| Crystal | Space group | System | Theory | Calculated band gap [eV] | expt. |
|---|---|---|---|---|---|
| AgCd2InSe4 | Cm | - | HSE06 | 0.74 | - |
| Cs2CaI3Cl | Immm | - | PBEsol | 4.13 | - |
| Cs3KRb2Au3F3 | Cm | - | LDA | 0.99 | - |
| CaAg3Au2 | Imm2 | - | HSE06 | 0.00 | - |
| SrRh2GeAs | Fmm2 | - | revTPSS | 0.00 | - |
| ZnAl2SnAs4 | I-42m | - | LDA | 0.63 | - |
| ordered K0.5Rb0.5MgP | P4mm | - | r²SCAN | 2.14 | - |
| TaWTiC3 | R3 | - | vdW-DF2 | 0.00 | - |
| BeHgGeTe4 | I-4 | - | LDA | 0.22 | - |
| PbLa2TiO6 | R-3 | - | PBEsol+U | 2.17 | - |
| ordered In0.75Ga0.25P0.75As0.25 | Amm2 | - | HSE06 | 1.24 | - |
| rhombohedral potassium niobate | R3m | - | HSE12s | 3.85 | - |
| RuZnGaAl | F-43m | - | HSE06 | 0.00 | - |
| FrLuSe2 | P63/mmc | - | r2SCAN+SOC | 2.07 | - |
| SrMg2Bi2 | P-3m1 | - | HSE06 | 1.07 | - |
| ordered Sn0.5Si0.5O2 | I-4 | uniaxial ε_[100] = -3.6%, ε_⊥ = 0 | HSE06 | 5.23 | - |
| ZrSi3C4 | P-4m2 | - | HSE06 | 1.34 | - |
| germanium dioxide | C2/c | - | CAM-B3LYP+SOC | 8.40 | GeO2 (amorphous): optical gap 5.6 eV (absorption edge, fused glass) |
| CuTaO3 | R-3c | - | r2SCAN+rVV10 | 0.92 | band gap 2.23 eV (powder, diffuse reflectance) |
| AuRhIn2 | P4/mmm | lattice parameters set to IrRhIn2 values | PBEsol | 0.00 | - |
| Hf3NbC2N2 | Pmm2 | - | r²SCAN | 0.00 | - |
| CoNiGe4 | R-3m | pressurized to 5 GPa | HSE06 | 0.00 | - |
| ordered ZnS0.75Se0.25 | R3m | - | MN15 | 4.10 | - |
| ZrSbSe | Immm | - | r2SCAN+SOC | 0.00 | - |